Volume: calculated and measured

### Cr2Se3 (R-3)
| source | value | notes |
|---|---|---|
| measured | 19.49 Å³/atom | diffraction |
| GGA-PBEsol | 18.39 Å³/atom | calculated |
| LDA | 17.46 Å³/atom | calculated |
| PET-OMat-S (machine-learned potential) | 20.64 Å³/atom | calculated |

### η2-CuAl (C2/m)
| source | value | notes |
|---|---|---|
| measured | 14.03 Å³/atom | diffraction |
| GGA-PBEsol | 13.61 Å³/atom | calculated |
| MACE-MPA-0 (machine-learned potential) | 14.04 Å³/atom | calculated |
| LDA | 13.25 Å³/atom | calculated |

### C15H14BrNO4 (P1)
| source | value | notes |
|---|---|---|
| measured | 9.79 Å³/atom | 150 K, diffraction |
| r2SCAN+rVV10 | 9.39 Å³/atom | calculated |

### Cu9Ti2O6(B2O5)2(BO3)2 (P-1)
| source | value | notes |
|---|---|---|
| measured | 10.87 Å³/atom | diffraction |
| r²SCAN | 11.02 Å³/atom | calculated |
| r2SCAN+U | 10.95 Å³/atom | calculated |

### SrNi12B6 (R-3m)
| source | value | notes |
|---|---|---|
| measured | 10.42 Å³/atom | diffraction |
| GGA-PBE | 10.41 Å³/atom | calculated |
| r²SCAN | 10.14 Å³/atom | calculated |

### beta-Ca2SiO4 (P21/c)
| source | value | notes |
|---|---|---|
| measured | 12.36 Å³/atom | diffraction |
| measured | 12.38 Å³/atom | diffraction |
| measured | 12.37 Å³/atom | diffraction |
| measured | 12.32 Å³/atom | diffraction |
| r2SCAN+rVV10 | 12.12 Å³/atom | calculated |
| r²SCAN | 12.26 Å³/atom | calculated |
| HSE | 12.34 Å³/atom | calculated |

### MgMnGe (P4/nmm)
| source | value | notes |
|---|---|---|
| measured | 17.21 Å³/atom | diffraction |
| measured | 17.14 Å³/atom | diffraction |
| SevenNet-l3i5 (machine-learned potential) | 16.34 Å³/atom | calculated |
| GGA-PBEsol | 15.74 Å³/atom | calculated |
| r²SCAN | 17.54 Å³/atom | calculated |

### SrCuSF (P4/nmm)
| source | value | notes |
|---|---|---|
| measured | 16.94 Å³/atom | diffraction |
| BLYP+D3(BJ) | 16.78 Å³/atom | calculated |
| HSE | 17.01 Å³/atom | calculated |
| r²SCAN | 16.77 Å³/atom | calculated |

### LaTmS3 (Pnma)
| source | value | notes |
|---|---|---|
| measured | 23.19 Å³/atom | 193 K, diffraction |
| r²SCAN | 23.46 Å³/atom | calculated |

### RbNa8Ga3P6 (Pnma)
| source | value | notes |
|---|---|---|
| measured | 23.76 Å³/atom | 200 K, diffraction |
| r²SCAN | 23.53 Å³/atom | calculated |

### Pb6LaO7Cl (C2/m)
| source | value | notes |
|---|---|---|
| measured | 20.70 Å³/atom | 293 K, diffraction |
| r2SCAN+rVV10 | 20.47 Å³/atom | calculated |

### LuMnSi (Pnma)
| source | value | notes |
|---|---|---|
| measured | 17.65 Å³/atom | diffraction |
| r²SCAN | 17.85 Å³/atom | calculated |
| r2SCAN+rVV10 | 17.76 Å³/atom | calculated |
| GGA-PBE | 17.37 Å³/atom | calculated |